Simulation summary

* GaBi (P4/mmm): DFT-PBE volume 26.7 A^3/atom
* ZrSi₃C₂Ge₂ (P3m1): rVV10 volume 15.7 A^3/atom
* LiCuTa₂O₆ (R3): SevenNet-0+D3(BJ) (machine-learned potential) enthalpy of formation -2.41 eV per atom
* In₂TeSe, 2D slab, +2% in-plane biaxial strain: PW91 (remark: doubtful) electron affinity χ 4.52 eV
* Sn₂AuIn (Fm-3m): DFT-PBE enthalpy of formation 0.05 eV per atom
* LiGa (Fd-3m): optB86b-vdW volume 15.0 A^3/atom [experimental value: volume = 14.54 Å³/atom (diffraction)]
* NbWS2Se2 (P3m1), -2.4% biaxial strain in the (0001) plane, other dimensions held: GFN1-xTB (tight binding) density of states within about 0.2 eV of the Fermi energy 0.753 states/eV per atom, energy relative to the unstrained structure 10.88 meV per atom, mean in-plane stress (negative in compression) -4.489 GPa
* Mo₂Se₃Te (P3m1): PBE+D3(BJ) directionally averaged hole effective mass (harmonic mean) 1.167 m_e
* TiNi₅ (F-43m): LDA (VWN) density of states within about 0.2 eV of the Fermi energy 1.029 states/eV per atom
* Cs₂SnClI₅ (I4mm), at 1 GPa: PW91 calculated E_g 0.00 eV
* CSi₃O₈ (Cmmm): DFT (r2SCAN) conduction-band effective mass 0.55 m_e
* CuAu-type InGaAs₂: DFT (LDA) (remark: doubtful: it includes the strain energy of another functional's geometry) energy relative to the Amm2 phase 2.67 meV per atom